Simulation summary

Within r2SCAN, the Li-Lu-Zn-Ag compound Li3Lu3Zn2Ag (P-62m) is found to have a volume per atom of 20.3 A^3/atom. GeO2 (Pa-3) was studied in HSE06, where its calculated VBM–CBM gap equals 3.18 eV. When GeO2 (rutile, P42/mnm) is measured, the band gap is 4.6 eV. yttrium indium gallium selenide (Y4In3GaSe2) (Pm) was studied in r2SCAN, where its shortest In–X distance (X in the first shell) equals 2.605 Å and its maximum first-shell bond length around indium equals 2.728 Å. Within WC, manganese mercury chloride (MnHgCl2) (C2/m) is found to have a maximum spin magnetic moment on a single atom of 4.269 Bohr magnetons. Sb2SiO5 (Cmc21) was studied in PBEsol, where its low-frequency dielectric constant equals 41.8. LaPtGe3 (I4mm) (+3% uniaxial strain along [001]) was studied in r²SCAN+SOC, where its volume per atom equals 20.5 A^3/atom. Sc3FeRh2 (P4/mmm) was studied in TM, where its formation energy from the elements equals -0.63 eV atom⁻¹. magnesium cadmium carbide (Mg3Cd5C4) (P-43m) was studied in r2SCAN, where its volume per atom equals 15.2 A^3/atom. Sc2ZrGa (P4/mmm) was studied in r2SCAN, where its density of states within about 0.2 eV of the Fermi energy equals 0.867 states/eV per atom, its Fermi velocity averaged over the Fermi surface equals 2.984 10⁵ m/s, its Drude plasma energy ħω_p averaged over directions equals 3.832 eV, its intraband plasma frequency ωp (E ∥ ab) equals 4.296 eV, its bulk resistivity × MFP, directional mean equals 13.41 10⁻¹⁶ Ω m² and its basal-plane ρλ equals 10.89 10⁻¹⁶ Ω m². Sr2NBr (R3m) was studied in HSE06, where its calculated VBM–CBM gap equals 2.74 eV. Within vdW-DF3-opt1, KHI2 (I4/mcm) ((001) biaxial strain, ε = +1.5%) is found to have a calculated Eg (direct) of 3.837 eV. Within PBEsol+SOC, YVOSe2 (C2/m) (at 10 GPa) is found to have a density of states within about 0.2 eV of the Fermi energy of 0.710 states/eV per atom, a maximum spin magnetic moment on a single atom of 1.810 Bohr magnetons and a largest orbital moment magnitude on any atom of 0.039 Bohr magnetons. Within optB88-vdW, NbZn2Al (P4/mmm) is found to have a density of states within about 0.2 eV of the Fermi energy of 0.231 states/eV per atom and a Fermi velocity averaged over the Fermi surface of 6.663 10⁵ m/s. lithium tin arsenide (LiSnAs) (P3m1) (fixed LiSnP cell) was studied in HSE06, where its calculated VBM–CBM gap equals 0.44 eV. CaGaN (P42/mmc) was studied in PBEsol, where its density of states within about 0.2 eV of the Fermi energy equals 0.332 states/eV per atom. D03 Fe3Ge ((110) biaxial strain, ε = +2%) was studied in WC, where its density of states within about 0.2 eV of the Fermi energy equals 0.884 states/eV per atom, its Fermi velocity averaged over the Fermi surface equals 2.982 10⁵ m/s, its electron spin polarization in an energy window around EF equals -21.27 % and its maximum spin magnetic moment on a single atom equals 2.561 Bohr magnetons. In the lab, unstrained Fe3Ge (Pm-3m) shows an ordered moment of 2.2 μB (for Fe, magnetization and Mossbauer spectroscopy). Within HSE06, Ag2PS3 (Imm2) is found to have a softest optical mode frequency at q = 0 (negative if unstable) of 44.12 1/cm. Within DD-RSH-CAM, Mg2CdHgSe4 (Pm) (+0.5% biaxial strain in the (100) plane) is found to have a calculated Eg (direct) of 2.302 eV. potassium hexafluoroosmate(V) (KOsF6) (R-3) was studied in HSE06, where its softest optical mode frequency at q = 0 (negative if unstable) equals 23.58 1/cm. Within PBEsol, the Hf-Rh-Ga compound Hf4RhGa (P4/mmm) is found to have a volume per atom of 18.7 A^3/atom. CuZn2WAs4 (I-42m) was studied in r2SCAN, where its ρ equals 6.348 g/cm3, its average nearest-neighbor distance equals 2.410 Å, its unit-cell edge length a equals 5.666 Å, its length of lattice vector c equals 11.04 Å and its ⟨d⟩ from the Cu site to its 4 NNs equals 2.402 Å. ZnRh2 (Fd-3m) (on the lattice of MgRh2) was studied in LDA (remark: doubtful), where its density of states within about 0.2 eV of the Fermi energy equals 1.186 states/eV per atom. Within PET-OMAD-S (machine-learned potential), scandium aluminum tantalum oxide (ScAlTa2O8) (P2/m) is found to have a bulk modulus B0 of 207 GPa. Within r2SCAN, yttrium tantalum nitride (YTaN2) (P63/mmc) is found to have a volume per atom of 12.1 A^3/atom. Within SOGGA11, Fe6InPb5 (Imm2) is found to have a volume per atom of 20.2 A^3/atom. Within optB88-vdW, Mg2SeTe (P3m1) is found to have a formation energy from the elements of -1.17 eV atom⁻¹. In3GaP4 (R3m) was studied in HISS, where its calculated Eg (direct) equals 1.665 eV. When In0.75Ga0.25P (P63mc) is measured, the band gap is 1.6 eV (nanostructure, 10 K, photoluminescence assigned to band-to-band emission). Within MACE-MPA-0 (machine-learned potential), TaIr3 (P63/mmc) is found to have a volume per atom of 15.1 A^3/atom. In experiments on TaIr3 (Pm-3m), the volume is 14.67 Å³/atom (diffraction). Within r2SCAN, lithium zinc phosphate (LiZnPO4) (I-4) is found to have a unit-cell edge length a of 4.719 Å, a length of lattice vector c of 7.411 Å, a ρ of 3.366 g/cm3, an average nearest-neighbor distance of 1.666 Å, a shortest Li–X distance (X in the first shell) of 1.986 Å and a maximum first-shell bond length around lithium of 1.986 Å. Within PBEsol, Li3TaSe3S (Cm) is found to have a volume per atom of 23.7 A^3/atom. silver iron vanadium sulfide (Ag2FeVS4) (Amm2) (fixed Ag2FeSnS4 cell) was studied in PBEsol, where its calculated VBM–CBM gap equals 0.00 eV. palladium vanadium oxide (PdV2O6) (C2/m) was studied in r2SCAN, where its formation energy from the elements equals -2.05 eV atom⁻¹.